BiTl2LiF6 [Fm-3m] was studied in r2SCAN meta-GGA, where its net magnetization equals 0.0 μB/atom.
Within r2SCAN meta-GGA, ordered W0.5Mo0.5O3 [R3m] is found to have a net magnetization of 0.0 μB/atom.
Within DFT (PBE), Co2LiGe [Fm-3m] is found to have a ρ_calc of 7.46 g/cm3, a signed distance to the hull of all other phases (positive above) of -5 meV/atom, an atomization energy per atom of 4.05 eV atom⁻¹ and a D(EF) of 0.46 per eV per atom.
SnFe2CoO6 [R3] was studied in r²SCAN+U, where its atomic volume equals 11 Å³ per atom.
Ruddlesden-Popper TiEu2O4 was studied in the Hubbard-I limit (on PBEsol, with multiplets scaled to measurement), where its valence state of the f-block ion (Hubbard-I limit) equals 2.
Cs2AgPS4 [P-1] was studied in HSE06 hybrid DFT, where its computed minimum vertical gap between the valence and conduction bands equals 3.55 eV.
AgRb [Pm-3m] was studied in r2SCAN meta-GGA, where its enthalpy of formation equals 0.2 eV atom⁻¹.
Within r2SCAN meta-GGA, Li2SrGeO4 [I-42m] is found to have a computed bandgap energy of 5.0 eV.